Calculated properties

compound; symmetry; system; method; theoretical energy band gap [eV]; expt.
Xe; P6_3/mmc; P = 3 GPa; rVV10; 6.0; Xe (Fm-3m) at ambient pressure: band gap 9.3 eV (exciton series limit in absorption and reflection)
WNbCu3Al3; P4mm; -; HSE06; 0.0; -
sphalerite-type CdSe; -; (110) in-plane biaxial strain of +2.4%, no out-of-plane cell relaxation; HSEsol; 1.2; unstrained CdSe (sphalerite, F-43m): band gap 1.7 eV (300 K, direct)
cotunnite HfO2; Pnma; (001) in-plane biaxial strain of +2.4%, no out-of-plane cell relaxation; HSE06; 5.0; unstrained HfO2 (phase not stated): band gap 5.68 eV (approximate value)
CdMg3SeTe3; Amm2; -; r2SCAN; 1.9; -
AlB2AsPSb; Cm; -; HSE06; 1.0; -
MnP-type NiGe; -; (001) in-plane biaxial strain of -3%, no out-of-plane cell relaxation; HSE06; 0.0; -
Cu6MgAl; P-6m2; in the Cu6ZnAl lattice; HISS; 0.0; -
Fr2MnI2Cl4; I4/mmm; ε_biax = -0.5% in the (001) plane; r2SCAN+rVV10; 0.3; -
Ga2STe2; Imm2; P = 2 GPa; HSE12; 2.4; -
CaCu2Zn2B; P4/mmm; -; r2SCAN; 0.0; -
Al3InPAsSb2; Amm2; in the Al3GaPAsSb2 lattice; HSE06; 1.2; -